First-principles data

Compound, Space group, System, Theory, Remark, Result, measured
Cd2SnPbP3Sb, P1, -, rMS-RPBEl, doubtful: it includes the strain energy of another functional's geometry, ΔHf 0.05 eV per atom, -
Sb4Te4Se3S, P1, uniaxially strained by -3% along [010], GGA-PBEsol, doubtful, unit-cell parameter a 7.225 angstrom; c 7.825 angstrom; minimum first-shell distance around Se 2.609 angstrom; d_max from Se to its first coordination shell 2.902 angstrom, -
Ge2CdBi2, I4/mmm, -, HSE, -, DOS within ~0.2 eV of EF 0.368 states/eV per atom, -
Gd3Co2Zn, P4/mmm, -, r²SCAN, -, B0 66 GPa, -
1T-PdSe2, P-3m1, +2.4% uniaxial strain along [0001], MACE-MPA-0 (machine-learned potential), -, V/N 20.7 Å3/atom, unstrained PdSe2 (Pbca): volume = 21.20 Å³/atom (diffraction)
TaNbWMo, F-43m, -, HISS, without LO-TO splitting, highest-frequency Γ mode without LO–TO splitting 249 cm-1, -
Sc4SbTe3, Fmmm, -, GGA-PBEsol, -, V/N 24.5 Å3/atom, -
Ca4TeSF4, Cmmm, uniaxially strained by -1.2% along [010], r²SCAN, -, d_max from Ca to its first coordination shell 2.324 angstrom; average strain perpendicular to the loading direction 0.258 %, -